First-principles data

Within r²SCAN, NbMoPd [P4/nmm] is found to have a cell volume per atom of 16.2 A^3/atom.
Within PBEsol, Ti8CO [Fm-3m] is found to have a cell volume per atom of 14.2 A^3/atom.
Within PBEsol, BaTeI [Immm] is found to have a cell volume per atom of 41.8 A^3/atom.
Within HISS, PtRuO4 [Cmmm] (under biaxial strain of +2.4% in the (001) plane) is found to have a cell volume per atom of 10.7 A^3/atom.
Within MS1, TaFePtPd [I-4m2] (+1% biaxial strain in the (001) plane) is found to have a cell volume per atom of 14.6 A^3/atom.
ordered W0.25Mo0.75C [P-6m2] was studied in AM05, where its cell volume per atom equals 10.1 A^3/atom.
Ag3CrSe4 [P-43m] was studied in PBEsol, where its cell volume per atom equals 28.0 A^3/atom.
Within MACE-MPA-0 (machine-learned potential), Mo2VNb [Fm-3m] is found to have a cell volume per atom of 15.8 A^3/atom.
AuLaSe2 [C2/m] (under biaxial strain of -3% in the (001) plane) was studied in r2SCAN+D3(BJ), where its cell volume per atom equals 28.5 A^3/atom.
Within PET-MAD-S 1.6 (machine-learned potential), Al2GaZn2 [I4/mmm] is found to have a cell volume per atom of 17.6 A^3/atom.
HBr phase III [Cmc21] was studied in vdW-DF-cx, where its cell volume per atom equals 21.6 A^3/atom. Measurements on it find a volume of 23.36 Å³/atom (diffraction).
Within LDA, ordered Hg0.25Zn0.75S0.5Se0.5 [Pm] is found to have a cell volume per atom of 21.6 A^3/atom.
zircon-type ScVO4 [I41/amd] (at 8 GPa) was studied in HSE06, where its cell volume per atom equals 11.2 A^3/atom. Experiment gives ScVO4 (I41/amd) at ambient pressure a volume of 11.79 Å³/atom (296 K, diffraction).
AlCo2Ge2 [P-3m1] (under biaxial strain of -2% in the (0001) plane) was studied in HSE06, where its cell volume per atom equals 12.7 A^3/atom.
Within PET-MAD-S 1.6 (machine-learned potential), Ti4Si3Pd [P4/mmm] is found to have a cell volume per atom of 14.5 A^3/atom.
Rb4H4TeSSe2 [Cm] was studied in optB88-vdW, where its cell volume per atom equals 29.3 A^3/atom.
Within HSE12s, In3Sc4N7 [R3m] is found to have a cell volume per atom of 11.7 A^3/atom.
Within r2SCAN+SOC, HfZrSnC [P-6m2] is found to have a cell volume per atom of 17.7 A^3/atom.
Within CHGNet 0.3.0 (machine-learned potential), alpha-NaFeO2-type HfSrN2 [R-3m] (under biaxial strain of -2% in the (0001) plane) is found to have a cell volume per atom of 13.9 A^3/atom.
Within r²SCAN, WIn2SbO8 [Cmmm] is found to have a cell volume per atom of 12.3 A^3/atom.
Within r²SCAN, Pt6GaSb [Fm-3m] is found to have a cell volume per atom of 15.8 A^3/atom.
MoP2 (molybdenum diphosphide) [Cmc2_1] was studied in r2SCAN+D3(BJ)-ATM, where its cell volume per atom equals 14.6 A^3/atom.
Within MS0, Rb6OTe2 [Fm-3m] is found to have a cell volume per atom of 38.8 A^3/atom.
Within PET-MAD-S 1.6 (machine-learned potential), Mo4W3Nb2 [P-3m1] is found to have a cell volume per atom of 16.2 A^3/atom.